Simulation summary

HSE06+D3 gives PNO2F6 (C2/m) (at 2 GPa) a computed energy band gap of 5.92 eV.
HSE06 gives ScInN2 (C2/m) (+2.4% uniaxial strain along [001]) a computed energy band gap of 2.51 eV.
v2-sregTM gives Au2CdSiSe3Te (Cm) a computed energy band gap of 0.47 eV.
PBEsol+DMFT predicts that K2V2Br5Cl (Amm2, No. 38) (remark: not the ground state) has a computed energy band gap of 2.45 eV.
PBEsol+DMFT predicts that alpha-Sr2VO4 (I4/mmm, No. 139) (+2.4% biaxial strain in the (100) plane, other dimensions held) has a computed energy band gap of 0.00 eV. Experimentally, Sr2VO4 (I4/mmm) has a band gap of 0.2 eV (film, optical conductivity).
HSE06 gives NbGa3 (I4/mmm, No. 139) (+0.8% uniaxial strain along [001]) a computed energy band gap of 0.00 eV.
HSE06 predicts that rhombohedral Bi (R-3m, No. 166) (+1.6% biaxial strain in the (11-20) plane, other dimensions held) has a computed energy band gap of 0.00 eV. Measurements on unstrained Bi (R-3m) find a smallest direct gap of 0.01 eV (0 K, L-point gap of a semimetal, indirect band overlap).
revM06 predicts that n = 2 Ruddlesden–Popper Sr3Ti2O7 (-0.8% biaxial strain in the (001) plane) has a computed energy band gap of 5.54 eV. Experimentally, unstrained Sr3Ti2O7 (I4/mmm) has an optical gap of 3.22 eV (taken as an indirect gap, at an unstated temperature, by photocurrent spectroscopy).